We ran DFT-PBEsol on Ta$_{8}$Al (space group I4/mmm) and found that its near-Fermi-level density of states (DOS, window half-width ≈ 0.2 eV) is 1.050 states/eV per atom, its elastic stiffness coefficient c$_{11}$ is 199.5 GPa, its elastic stiffness coefficient c$_{12}$ is 214.0 GPa, its elastic stiffness coefficient c$_{13}$ is 166.3 GPa, its elastic stiffness coefficient c$_{33}$ is 244.8 GPa and its elastic stiffness coefficient c$_{44}$ is 81.28 GPa.

When CaCu$_{2}$C$_{2}$ (space group Fddd) (constrained to the CaRu$_{2}$C$_{2}$ lattice) is calculated with DFT (LDA), the near-Fermi-level density of states (DOS, window half-width ≈ 0.2 eV) is 0.578 states/eV per atom.

We ran LDA (VWN) on TaNb2Mo (space group Immm) and found that its near-Fermi-level density of states (DOS, window half-width ≈ 0.2 eV) is 0.945 states/eV per atom and its Fermi-surface average of v$_{F}$ is 4.750 10⁵ m/s.

When BaIrF6 (space group R-3m) (+1.5% biaxial strain in the (11-20) plane) is calculated with DFT-PBEsol, the near-Fermi-level density of states (DOS, window half-width ≈ 0.2 eV) is 0.936 states/eV per atom, the spin polarisation of the electronic states near the Fermi level is -98.07 %, the largest single-site spin moment (m$_{max}$) is 0.550 μ_B, the total energy per atom referenced to zero strain is 1.742 meV atom⁻¹ and the direction-averaged in-plane stress σ$_{ip}$ (positive for tension) is 1.172 GPa.

When TiPtAu (space group I4mm) is calculated with DFT (LDA), the near-Fermi-level density of states (DOS, window half-width ≈ 0.2 eV) is 0.481 states/eV per atom and the Fermi-surface average of v$_{F}$ is 3.934 10⁵ m/s.

When Zr$_{2}$NbC$_{2}$N (space group P$\bar{3}$m1) is calculated with DFT (r2SCAN), the near-Fermi-level density of states (DOS, window half-width ≈ 0.2 eV) is 0.233 states/eV per atom, the intraband plasma frequency ω$_{p}$ (isotropic average) is 4.872 eV, the ω$_{p}$ (basal plane) is 5.462 eV, the ω$_{p}$ ∥ c is 3.395 eV, the directionally averaged resistivity–mean free path product is 15.27 10⁻¹⁶ Ω m² and the ρ$_{0λ}$ within the basal plane is 12.54 10⁻¹⁶ Ω m².

Experimentally, Sr2Cr3As2O2 (I4/mmm) has an ordered moment of 2.68 μB (for Cr, neutron powder diffraction). When Sr2Cr3As2O2 (space group I-4m2) is calculated with DFT (r2SCAN), the near-Fermi-level density of states (DOS, window half-width ≈ 0.2 eV) is 0.351 states/eV per atom, the spin polarisation of the electronic states near the Fermi level is 21.62 % and the largest single-site spin moment (m$_{max}$) is 3.357 μ_B.

When ordered ZnZr$_{0.5}$Ti$_{0.5}$ (space group P4mm) (constrained to the Mg$_{2}$ZrTi lattice) is calculated with WC, the near-Fermi-level density of states (DOS, window half-width ≈ 0.2 eV) is 0.821 states/eV per atom and the Fermi-surface average of v$_{F}$ is 3.454 10⁵ m/s.